With DFT-r2SCAN, we obtain for orthorhombic Fe5MnZr6 (space group Immm) a magnetisation μ0M of 0.41 T and an electron spin polarisation at εF of -21 %.

Calculations on L12 erbium trialuminide with DFT-r2SCAN yield a density of states at the Fermi level of 0.27 per eV per atom.

With DFT-r2SCAN, we obtain for tetragonal W3Nb2Ta (space group P4/mmm) a ratio of absorption cross-section to particle volume for a small sphere suspended in water at wavelengths of 400 to 700 nm of 13 μm²/μm³ and a ratio of absorption cross-section to particle volume for a small sphere suspended in water at wavelengths of 700 to 1350 nm of 4.2 μm²/μm³.

Calculations on 4H-gallium monoselenide with DFT-HSE06 yield a calculated band gap Eg of 1.87 eV. When GaSe (P63mc) is measured, the band gap is 2.3 eV (film, 3 layers, 77 K, scanning tunnelling spectroscopy).

With r2SCAN+rVV10, we obtain for orthorhombic FeY2C (space group Immm) a net magnetic moment μ of 0.00 Bohr magnetons per atom.

Calculations on orthorhombic Nb2Ba2TeO10 (space group Pbca) with DFT-HSE06 yield a calculated lowest direct bandgap of 4.99 eV, a calculated SOC-corrected band gap of 4.96 eV and a calculated Eg^dir (with SOC) of 4.99 eV.

With DFT-r2SCAN, we obtain for hexagonal In3PtRhTi3 (space group P-6) a DOS at the Fermi level (SOC included) of 0.47 per eV per atom.

With DFT-r2SCAN, we obtain for rhombohedral Au12Ag6Pd (space group R-3) an average QTAIM atomic volume of Pd of 16.5 Å³, an average QTAIM atomic volume of Ag of 15.8 Å³ and an average QTAIM atomic volume of Au of 18.1 Å³.

With DFT-r2SCAN, we obtain for trigonal Cd2PbK3F9 (space group P-3m1) a calculated band gap Eg of 3.76 eV.

With DFT-r2SCAN, we obtain for orthorhombic IrSc3Ge3 (space group Cmcm) a bulk resistivity times mean free path along the axis where the product is largest of 26.0 ×10⁻¹⁶ Ω m².

Calculations on orthorhombic Al10Ru2Sr (space group Cmcm) with DFT-r2SCAN yield a C44 of 70.5 GPa, a C55 of 70.4 GPa and a C66 of 59.5 GPa.

Calculations on orthorhombic AuLaGe3 (space group Cmcm) with DFT-r2SCAN yield a plasma energy ħω_p of 5.50 eV, an rms electron group velocity at EF of 8.10 ×10⁵ m/s, a ρ0λ product of 14.3 ×10⁻¹⁶ Ω m², an ωp,min of 2.92 eV, an ωp,max of 6.55 eV and a resistivity–mean free path product along the best axis of 10.8 ×10⁻¹⁶ Ω m².

Calculations on tetragonal MnMg4Te4S (space group I-4) with r2SCAN+rVV10 yield a C11 of 58.4 GPa, a C12 of 33.5 GPa, a C13 of 37.7 GPa, a C33 of 54.2 GPa, a C44 of 20.1 GPa and a C66 of 16.1 GPa.

Calculations on BaSrPd2Ga2 (space group P-3m1) with DFT-r2SCAN yield a width of the photon-energy range with hyperbolic dispersion of 0.00 eV and a mean ε2 over 800–2500 nm (interband only, no Drude term) of 31.

Calculations on rhombohedral Pu3MnLi4Se8 (space group R-3m) with DFT-r2SCAN yield a manganese site moment of 4.46 μ_B and a plutonium site moment of 4.63 μ_B.

Calculations on tetragonal In4Sb3Se (space group I-42m) with r2SCAN+rVV10 yield an E_form of -0.21 eV atom⁻¹.

Calculations on orthorhombic Pt3PdFe2 (space group Fddd) with DFT-r2SCAN yield a Vzz at the Fe nucleus of 1.01 ×10²¹ V/m², a Fe quadrupolar asymmetry parameter ηQ of 0.36, a Vzz at the Pd nucleus of -3.65 ×10²¹ V/m², a Pd quadrupolar asymmetry parameter ηQ of 0.70, a magnitude of CQ(Pd) of 58.3 MHz and a highest zero-field quadrupole resonance frequency of the Pd nuclei of 16.2 MHz.

Calculations on triclinic AgMo3O16P3 (space group P-1) with r2SCAN+U yield a formation energy relative to the convex hull of 12 meV atom⁻¹ and a D_calc of 4.06 g cm⁻³.

With r2SCAN+rVV10, we obtain for tetragonal GaBaLiSb2 (space group I-4m2) a me* (DOS) of 0.080 mₑ, an effective density of states in the conduction band at 300 K of 5.7e+17 cm⁻³, an energy difference between the first and second conduction bands of 0.19 eV, a mh* of 0.13 mₑ, a hole density-of-states effective mass of 0.50 mₑ and a NV (300 K) of 8.8e+18 cm⁻³.

Calculations on tetragonal RhCr3V4 (space group P4/mmm) with DFT-r2SCAN yield a reflectance at 450 nm of 61 %, a reflectance at 550 nm of 56 %, a reflectance at 633 nm of 56 % and a reflectance at 650 nm of 57 %.

Calculations on Ce2Rh15Si7 (space group Pm-3m) with DFT-r2SCAN yield a C11 of 300 GPa, a C12 of 183 GPa and a C44 of 70.6 GPa.

Calculations on hexagonal Ni3Mg2Sc3 (space group P63/mcm) with DFT-r2SCAN (remark: metallic, and in good metals electrons carry most of the heat) yield a ratio of bulk to shear moduli (K/G) of 2.92, a speed of sound (longitudinal) of 5.31 km/s, a speed of sound (transverse waves) of 2.57 km/s, a Debye velocity of 2.89 km/s, a Debye temperature (ΘD) of 334 K and a minimum lattice thermal conductivity κ_min of 0.87 W/(m·K).

Calculations on cubic Fe20Ta3B6 (space group Fm-3m) with DFT-r2SCAN yield a modulus of the B atomic spin moment with SO coupling of 0.20 μ_B and a spin contribution to the total magnetic moment with SOC of 42.84 μB per formula unit.

Calculations on BaSrGaGeN (space group P21/m) with r2SCAN+rVV10 shifted to the HSE06 gap yield a refractive index at 7° from [001] at a wavelength of 589 nm of 3.08, a refractive index along the b axis at 589 nm of 3.51 and a n (λ = 589 nm, E nearly ⊥ bc) of 3.44.

With DFT-r2SCAN, we obtain for orthorhombic RuSbTe (space group Pmn21) a Te 5s orbital occupancy per atom of 1.7, an occupied Te 5s band centre relative to EF of -11.97 eV, a Te 5p orbital occupancy per atom of 4.0 and an occupied Te 5p band centre relative to EF of -3.82 eV.

Calculations on Nb2CrRu (space group Fm-3m) with DFT-r2SCAN yield a shear elastic modulus of 95.4 GPa, a modulus of elasticity of 252 GPa, a negative ratio of transverse to axial strain of 0.32, a D_calc of 9.23 g cm⁻³, a bulk modulus of 238 GPa and an A^U of 0.86.

Calculations on LaAsSe3 (space group Pnma) with DFT-r2SCAN yield a me* (DOS) of 0.99 mₑ, an effective density of states in the conduction band at 300 K of 2.5e+19 cm⁻³, an energy difference between the first and second conduction bands of 0.00 eV, a mh* of 0.40 mₑ, a hole density-of-states effective mass of 0.60 mₑ and a NV (300 K) of 1.2e+19 cm⁻³.

Calculations on rhombohedral gallium monosulfide (space group R-3m) with r2SCAN+rVV10 shifted to the HSE06 gap yield an index of refraction at 589 nm for light polarized perpendicular to the c-axis of 2.61 and a refractive index n in the crystallographic c direction at λ = 589 nm of 2.63. Measurements on GaS (P63/mmc) find a refractive index of 2.715 (at 633 nm). Measurements on GaS (beta, hexagonal layered, P63/mmc) find a refractive index of 2.79 (single crystal, at 570 nm, in the basal plane, 300 K, optical transmission and reflection).

With DFT-r2SCAN, we obtain for monoclinic Sn4Ni2La3 (space group C2/m) a PDOS(EF) of lanthanum 5d orbitals per eV per atom of La of 0.57, a PDOS(EF) of lanthanum 4f orbitals per eV per atom of La of 0.064, a PDOS(EF) of nickel 3d orbitals per eV per atom of Ni of 0.69, a PDOS(EF) of tin 5s orbitals per eV per atom of Sn of 0.017 and a PDOS(EF) of tin 5p orbitals per eV per atom of Sn of 0.35.

With DFT-r2SCAN, we obtain for orthorhombic ScCuSrTeS2 (space group Cmcm) a formation energy relative to the convex hull of 94 meV atom⁻¹, a cohesion energy of 4.60 eV atom⁻¹, a D_calc of 4.48 g cm⁻³ and a DFT+SOC formation energy of -1.610 eV atom⁻¹.

Calculations on tetragonal Nb2TaO6 (space group P42/mnm) with DFT-HSE06 yield a calculated band gap Eg of 0.00 eV.

With r2SCAN+rVV10, we obtain for monoclinic GaSeBr7 (space group Pc) a hole effective mass along a direction 30° from [101] of 2.3 mₑ, a hole effective mass along the b axis of 9.4 mₑ and a hole effective mass along a direction 12° from [10−1] of 11 mₑ.